crystal, symmetry, theory, remark, result, experiment
RbB3O5, C2/c, r²SCAN+rVV10, -, calculated band gap Eg 6.6 eV, -
KAgFeSe2, I-4m2, DFT-r2SCAN, -, magnetic moment per atom 0.0 μ_B/atom, -
rhombohedral chromium(III) sulfide, -, DFT-r2SCAN, -, mean atomic volume 17 Å³/atom, -
Cr7MgRh2, P4/mmm, DFT-r2SCAN, -, ΔEf -0.1 eV atom⁻¹, -
Br2N2Se2Zr3, P-3m1, DD-r²SCANH with spin-orbit coupling, -, calculated band gap Eg 0.9 eV, -
BeMgNi2, P4/mmm, DFT-r2SCAN, -, magnetic moment per atom 0.0 μ_B/atom, -
Ag5F4Na, I4mm, DFT-HSE06, -, mean atomic volume 19 Å³/atom, -
strontium hydride bromide, P4/nmm, HSE06+D3, -, mean atomic volume 21 Å³/atom, volume 21.99 Å³/atom (diffraction)
KAgZrSe3, Cmcm, DFT-PBE, -, magnetic moment per atom 0.0 μ_B/atom, -
FeO4Os, P21/c, r²SCAN+U, -, ΔEf -1.4 eV atom⁻¹, -
CuPd2Pt, P4/nmm, DFT-r2SCAN, the magnetic order is undecided, energy gain of the FM state over the most stable alternative spin configuration 1 meV per magnetic atom, -
Ba2Fe5O10, R-3m, DFT-r2SCAN, -, calculated direct band gap 0.41 eV, -
GeMgMn2N, P4/mmm, DFT-r2SCAN, -, magnetic moment per atom 0.0 μ_B/atom, -
molybdenum monoboride, P-6m2, DFT-PBE, -, magnetic moment per atom 0.0 μ_B/atom, -
CoCuFeS4Tl2, P4222, HSE06+D3, -, mean atomic volume 22 Å³/atom, -
CdNiO4Tc, Imma, r²SCAN+U, -, mean atomic volume 12 Å³/atom, -